First-principles data

Ba2TiPbO6 in Amm2, -0.75% isotropic strain within the (001) plane by r²SCAN -> volume per atom 14.5 Å3/atom
MnFePd2 in Pmmm by PET-OMat-S (machine-learned potential) -> volume per atom 12.9 Å3/atom
InGa4AsSb4 in R3m by PET-MAD-S 1.6 (machine-learned potential) -> volume per atom 28.9 Å3/atom
Pb2NbTiO6 in R3m by r²SCAN -> volume per atom 12.9 Å3/atom
TiBr4 in C2/c, -2.4% biaxial strain in the (001) plane by PBE+D3(BJ) -> volume per atom 28.0 Å3/atom; vs measured: unstrained TiBr4 (Pa-3): volume 35.67 Å³/atom (diffraction)
Al4AsP3 in P-43m by r²SCAN -> volume per atom 21.1 Å3/atom
Ta2W2Mo in Fmm2, -2.4% uniaxial strain along [001] by rev-vdW-DF2 -> volume per atom 16.4 Å3/atom
HgZnSeTe in R3m by GGA-PBEsol -> volume per atom 28.4 Å3/atom
CsNaPb2F6 in R3 by GGA-PBE -> volume per atom 20.7 Å3/atom
Ga2NAs in P3m1 by SCAN -> volume per atom 16.7 Å3/atom
InAl3P2As2 in Pmm2 by r²SCAN -> volume per atom 22.9 Å3/atom
V2S5 in I4/mmm by PET-OMAD-S (machine-learned potential) -> volume per atom 28.2 Å3/atom